Compound, Symmetry, Case, measured, Theory, Remark, Result
monoclinic TaSbO5, "Pm, no. 6", under uniaxial strain of +2.4% in the [010] direction, -, HSE06@PBE, -, computed band gap 2.35 eV
Sr2H2ClBr, P4mm, -, -, AM05, -, mean electron mass 0.55 electron masses
GeTa2C2Sn, P3m1, -, -, SCAN, -, density of states within about 0.2 eV of the Fermi level 0.486 states/eV per atom
monoclinic Cd7HgS8, "Cm, no. 8", +1% equibiaxial strain in (010), -, DFT-PBEsol, -, "energy relative to the unstrained cell 1.071 meV/atom; mean in-plane stress, positive in tension 0.818 GPa"
perovskite CdSnO3, -, -, -, DFT (r2SCAN), doubtful: it includes the strain energy of another functional's geometry, energy relative to the C2/m structure -104.9 meV/atom
rhombohedral In2SeS, "R3m, no. 160", -, -, HSE06@PBE, -, computed band gap 0.94 eV
trigonal Ga3P2Sb, "P3m1, no. 156", -1% equibiaxial strain in (0001), -, DFT (r2SCAN), -, "energy relative to the unstrained cell 2.568 meV/atom; mean in-plane stress, positive in tension -1.720 GPa"
cubic PbSbO3, "Pm-3m, no. 221", -, -, DFT-PBEsol, -, computed band gap 0.00 eV
trigonal Ag3BrI2, "P-3m1, no. 164", -, -, DFT-PBE, -, volume 27.9 Å³ per atom
GaPO4, I-4, -, GaPO4 (P3121): band gap = 7.1 eV, HSE06@PBE, -, computed smallest direct gap 6.748 eV
cubic BaSnO3, Pm-3m, -, "smallest direct gap = 3.1 eV (cubic perovskite, single crystal, optical transmission)", GW (G₀W₀@PBEsol), -, computed smallest direct gap 2.531 eV
MoZrN2, P-6m2, -, -, DFT-PBE, -, energy of formation -0.86 eV per atom
tetragonal CoFe, "P4/mmm, no. 123", lattice parameters set to CoPt values, -, DFT-PBEsol, -, "Drude plasma energy (along c) 6.095 eV; resistivity times mean free path, ρλ (mean over directions) 6.253 10⁻¹⁶ Ω m²; resistivity times mean free path, ρλ (in the basal plane) 5.814 10⁻¹⁶ Ω m²; resistivity times mean free path, ρλ (along c) 7.366 10⁻¹⁶ Ω m²"
alpha-Pt2Si, -, -, -, DFT-PBE, -, lowest optical phonon at the zone centre (negative if imaginary) 128.9 cm⁻¹
cubic TaCo2, "Fd-3m, no. 227", -, -, DFT-PBE, -, net moment 0.11 μB per atom
monoclinic Li2WO3, "C2/c, no. 15", -, -, PET-OMat-S (machine-learned potential), doubtful: it relaxed to a cell whose proportions differ from the given one's by over 8%; without LO-TO splitting, top optical phonon 751 cm⁻¹
cubic Li6CdCl8, "Fm-3m, no. 225", -, -, DFT-PBE, -, computed smallest direct gap 4.196 eV
monoclinic TaNbO4, "P21/c, no. 14", -, -, DFT (r2SCAN), -, shortest distance from O to its first shell of neighbours 2.000 Å; longest distance from O to its first shell of neighbours 2.100 Å
orthorhombic Zn5S3SeTe, "Imm2, no. 44", -, -, LAK, doubtful, hole mass (harmonic mean over directions) 0.511 m_e
tetragonal BaSnO2S, "P4/mmm, no. 123", under 10 GPa, -, PET-MAD-S 1.6 (machine-learned potential), -, volume 16.5 Å³ per atom
ideal beta-cristobalite GeO2, -, -, GeO2 (P42/mnm): volume = 9.20 Å³/atom (diffraction), DFT (r2SCAN), -, volume 20.8 Å³ per atom
trigonal CoPt3Cu2, "P3m1, no. 156", -4.5% equibiaxial strain in (11-20), -, DFT-PBEsol, -, strain normal to the (11-20) plane 5.408 %
monoclinic InVTe4, "P21/m, no. 11", FM state, -, PBE+D3(BJ), -, volume 26.8 Å³ per atom
anatase TiO2, I41/amd, +2.4% uniaxial strain along [001], "unstrained TiO2 (anatase, I41/amd): highest zone-centre phonon = 639 cm⁻¹ (powder, Raman)", rev-vdW-DF2, doubtful: the differences between the cells may be largely numerical noise or rounding; without LO-TO splitting, top optical phonon 622 cm⁻¹